crystal & symmetry & system & method & volume per atom [Å³/atom] & experiment \\
\hline
LiTlCl2 & Cmcm & - & SevenNet-l3i5 (machine-learned potential) & 26.8 & - \\
A15 IrV$_{3}$ & - & +2.4% equibiaxial strain in (111) & HSE06 & 13.6 & unstrained IrV3 (Pm-3n): volume 13.70 Å³/atom (diffraction) \\
scandium tantalate & I-4m2, #119 & uniaxially strained by -1.5% along [001] & LDA & 12.6 & - \\
chalcopyrite magnesium germanium phosphide & - & uniaxially strained by +1.6% along [001] & GGA-PBEsol & 22.0 & - \\
Sn$_{3}$RhIr$_{2}$Mg$_{3}$ & P-62m, #189 & - & GGA-PBEsol & 17.7 & - \\
HfK$_{2}$Cl$_{2}$I$_{4}$ & C2/m, #12 & - & PET-OMat-S+D3(BJ) (machine-learned potential) & 35.6 & - \\
Ru$_{5}$CoW$_{2}$ & I4/mmm, #139 & - & GGA-PBEsol & 13.5 & - \\
TiAl$_{2}$BaO$_{6}$ & R-3, #148 & - & PET-OMat-S (machine-learned potential) & 13.9 & - \\
Cd$_{2}$Cs$_{2}$SSe$_{2}$ & C2/m, #12 & - & SevenNet-0+D3(BJ) (machine-learned potential) & 33.4 & - \\
Au$_{2}$BaSb$_{2}$ & P2$_{1}$/m, #11 & - & GGA-PBEsol & 25.8 & - \\
Ga$_{3}$Al$_{3}$InP$_{4}$Sb$_{3}$ & Cm, #8 & +1.5% equibiaxial strain in (001) & GGA-PBEsol & 24.7 & - \\
Sn$_{3}$C & R-3m, #166 & - & LDA & 21.9 & - \\
InGa2Al2As5 & Cm & - & r²SCAN & 23.8 & - \\
half-Heusler CoZrSb & F-43m, #216 & - & PBEsol+U & 17.8 & - \\
CuAuV$_{2}$ & P4/mmm, #123 & - & SG4 & 13.6 & - \\
BiSeO & I4/mmm, #139 & uniaxially strained by -1% along [001] & PBEsol+D3 & 20.1 & - \\
IrCuS$_{2}$ & R-3m, #166 & - & PET-OMat-S (machine-learned potential) & 18.7 & - \\
Al$_{5}$Nb & Cm, #8 & - & r²SCAN+D3(BJ)+SOC & 15.9 & - \\
Cd6Ga2N & Fm-3m & - & r²SCAN & 19.8 & - \\
Ti3TaNb2W3Al3 & Imm2 & +1% biaxial strain in the (001) plane & GGA-PBEsol & 16.2 & - \\
SnZnAg$_{2}$S$_{3}$Te & Cm, #8 & - & WC & 24.1 & - \\
NiSn2 & Fm-3m & - & MACE-MPA-0 (machine-learned potential) & 21.0 & - \\
AgRuScY & P4mm, #99 & - & PET-MAD-S 1.6 (machine-learned potential) & 19.9 & - \\
Be$_{4}$CsP$_{3}$ & P4/mmm, #123 & - & r²SCAN & 17.1 & - \\